{"formula": "LiIn2BiS2", "sg": "I-4m2", "xc": "DFT-PBEsol", "remark": "without LO-TO splitting", "highest-frequency Γ mode without LO–TO splitting [cm-1]": 390}
{"formula": "TaPt6Al", "sg": "P4/mmm", "xc": "DFT-PBEsol", "lowest optical phonon frequency at Γ (imaginary shown as negative) [cm-1]": 87.84}
{"formula": "tetragonal Co2YSiSb", "sg": "I4mm", "xc": "mBEEF", "calculated band gap [eV]": 0.00}
{"formula": "cubic PtSi2", "sg": "Fm-3m", "xc": "vdW-DF2", "E_form [eV per atom]": -0.13}
{"formula": "hexagonal Nb2Si", "sg": "P-62m", "xc": "r2SCAN+SOC", "calculated band gap [eV]": 0.00}
{"formula": "tetragonal AlPt2ZrCa", "sg": "I-4m2", "xc": "rev-vdW-DF2", "remark": "doubtful: it includes the strain energy of another functional's geometry", "E_form [eV per atom]": -0.94}
{"formula": "triclinic GaInCdTe2S2", "sg": "P1", "case": "same cell size and shape as ZnInGaTe2S2", "xc": "DFT-PBEsol", "remark": "doubtful", "ε(0)": 12.5}
{"formula": "triclinic TeOF2", "sg": "P1", "xc": "HSE06+D3(BJ)", "volume [Å^3/atom]": 15.9, "measured": "TeOF2 (P21): volume = 15.07 Å³/atom (diffraction)"}
{"formula": "Cd2Mg5S7", "sg": "R3m", "xc": "DFT-PBEsol", "remark": "without LO-TO splitting", "highest-frequency Γ mode without LO–TO splitting [cm-1]": 406}
{"formula": "Heusler AlCo2Ta", "case": "ε_biax = -1.5% in the (001) plane", "xc": "r2SCAN+SOC", "magnetization M [μB per atom]": 0.50, "measured": "unstrained AlCo2Ta (Fm-3m): saturation moment per atom = 0.375 μB"}
{"formula": "orthorhombic ordered In0.5Ga0.5P0.5Sb0.5", "sg": "Pmm2", "xc": "DFT (LDA)", "E_form [eV per atom]": -0.13}
{"formula": "hexagonal NaRbS", "sg": "P-6m2", "xc": "DFT-PBEsol", "volume [Å^3/atom]": 29.1, "measured": "NaRbS (P4/nmm): volume = 27.78 Å³/atom (diffraction)"}
{"formula": "tetragonal ordered In0.5Al0.5N", "sg": "I-42d", "case": "[001] axis strained uniaxially by -1.5%", "xc": "DFT-r2SCAN", "strain energy [meV/atom]": 1.137, "tension-positive uniaxial stress [GPa]": -1.783}
{"formula": "tetragonal TaHfScO6", "sg": "P42nm", "case": "[100] axis strained uniaxially by +3%", "xc": "DFT-PBEsol", "ε(0)": 34.2}
{"formula": "tetragonal MnBaGe", "sg": "P4/nmm", "case": "pressurized to 4 GPa", "xc": "DFT-PBEsol", "volume [Å^3/atom]": 21.2, "measured": "MnBaGe (P4/nmm) at ambient pressure: volume = 26.93 Å³/atom (diffraction)"}
{"formula": "tetragonal MgBaAsCl", "sg": "P4/nmm", "xc": "DFT-r2SCAN", "E_form [eV per atom]": -1.76}
{"formula": "trigonal Ba2SeH2", "sg": "P-3m1", "case": "pressurized to 8 GPa", "xc": "DFT-r2SCAN", "volume [Å^3/atom]": 23.0}
{"formula": "rhombohedral PtNa2I6", "sg": "R-3", "xc": "optB86b-vdW", "calculated Eg (direct) [eV]": 1.305}
{"formula": "tetragonal CuBa2", "sg": "I4/mmm", "xc": "HISS", "lowest optical phonon frequency at Γ (imaginary shown as negative) [cm-1]": 47.79}
{"formula": "rhombohedral ZnBeTe2", "sg": "R3m", "xc": "DFT-HSE06", "volume [Å^3/atom]": 25.6}
{"formula": "monoclinic ordered CuInS0.5Te1.5", "sg": "C2", "xc": "DFT-HSE06", "E_form [eV per atom]": -0.46}
{"formula": "hexagonal Ca3BAsO3", "sg": "P63/mmc", "xc": "RS-DDH", "calculated band gap [eV]": 3.51}
{"formula": "hexagonal MoV3N4", "sg": "P-6m2", "xc": "PET-OMAD-S (machine-learned potential)", "elastic stiffness coefficient c44 [GPa]": 229.8, "ν (Hill average)": 0.207, "longitudinal sound speed in the polycrystalline material [km s⁻¹]": 9.398, "polycrystalline transverse sound velocity [km s⁻¹]": 5.711, "θD from the mean sound velocity [K]": 912.0}
{"formula": "orthorhombic TiHf2N", "sg": "Cmmm", "xc": "DFT-PBEsol", "lowest optical phonon frequency at Γ (imaginary shown as negative) [cm-1]": 117.6}